crystal & space group & system & method & remark & result & measured \\
\hline
Cu4O3 & I41/amd & +0.75% uniaxial strain along [100] & DFT (PBEsol) & - & density of states within about 0.4 eV of the Fermi level 0.444 states/eV per atom; spin polarisation near the Fermi level 3.39 %; largest spin moment on one atom 0.275 μB & Cu4O3 (I41/amd): ordered moment = 0.46 μB (for Cu, on Cu²⁺, the only magnetic site, by neutron diffraction, on a natural single crystal) \\
HgCd5Se3Te3 & Pm, No. 6 & - & SCAN & - & calculated band gap 0.17 eV & - \\
ordered Ga0.75Al0.25Se0.75S0.25 & P3m1, No. 156 & -0.75% (0001) biaxial strain & PET-MAD-S 1.6+D3(BJ) (machine-learned potential) & - & energy relative to the unstrained cell 1.090 meV/atom; mean in-plane stress, positive in tension -1.001 GPa & - \\
YCu2GeP & I4mm & - & MACE-MPA-0 (machine-learned potential) & without LO-TO splitting & highest zone-center phonon 283 cm-1 & - \\
ordered CsAl0.5Ga0.5C2O6 & P-1, No. 2 & - & mBJ & - & median energy of the optical transitions 15.41 eV & - \\
C14H4Se12 & P-1, No. 2 & - & rVV10 & - & electron effective mass 2.30 m_e & - \\
Sc2IrNi2Pt & C2/c, No. 15 & shear strain of +2.25% between the [001] and [010] directions & hybrid DFT (HSE06) & - & calculated band gap 0.00 eV & - \\
LaLuCu2O5 & Cm & +3.6% uniaxial strain along [010] & mBEEF & - & density of states within about 0.2 eV of the Fermi level 0.255 states/eV per atom & - \\
BaNiO2 & Cmcm & - & hybrid DFT (HSE06) & - & volume 15.7 Å³/atom & volume = 15.66 Å³/atom (diffraction) \\
Ge3Sn2C3 & P-6m2, No. 187 & - & hybrid DFT (HSE06) & - & calculated band gap 0.00 eV & - \\
C20H28Se4 & P-1, No. 2 & - & TM & - & hole mass (harmonic mean over directions) 1.262 m_e & - \\
Fr3YLu2S6 & C2/m, No. 12 & at a pressure of 1 GPa & hybrid DFT (HSE06) & doubtful & electron effective mass 0.42 m_e & - \\
InCuTiCl6 & P312, No. 149 & - & hybrid DFT (HSE06) & - & calculated smallest direct gap 1.114 eV & - \\
ordered In0.5Ga0.5S0.5Se0.5 & P63mc, No. 186 & - & PBE0 & - & calculated smallest direct gap 2.183 eV & - \\
orthorhombic KAlO2 & - & -0.8% (001) biaxial strain & DFT (r2SCAN) & - & static dielectric constant 7.3 & - \\
NaAg3HfTe4 & P-43m & +2.4% uniaxial strain along [001] & DFT (LDA) & - & calculated band gap 1.43 eV & - \\
NbAg8 & I4/mmm & - & SevenNet-0 (machine-learned potential) & - & volume 17.9 Å³/atom & - \\
C8H6O4 & P-1, No. 2 & at a pressure of 2 GPa & PET-OMAD-S+D3(BJ) (machine-learned potential) & - & lowest optical phonon at the zone centre (negative if imaginary) 73.68 cm⁻¹ & - \\
TiCo7 & P-6m2 & -1.5% biaxial strain in the (0001) plane & DFT (PBEsol) & - & strain normal to the (0001) plane 0.957 % & - \\
FeSbTe & P21/c, No. 14 & - & PET-OMat-S (machine-learned potential) & - & formation energy -0.13 eV/atom & - \\
ZrCo4Cu & F-43m, No. 216 & parallel spins & DFT (PBEsol) & - & volume 12.2 Å³/atom & - \\
V5Mo3 & P4/mmm, No. 123 & - & DFT (r2SCAN) & - & density of states within about 0.2 eV of the Fermi level 1.046 states/eV per atom & - \\
Mn7Pd9 & I4/mmm & -1.2% biaxial strain in the (110) plane & DFT (PBEsol) & not the ground state & volume 14.2 Å³/atom & - \\
Ba2Ca2PBiS & I4mm & - & MACE-MPA-0+D3(BJ) (machine-learned potential) & - & volume 32.6 Å³/atom & - \\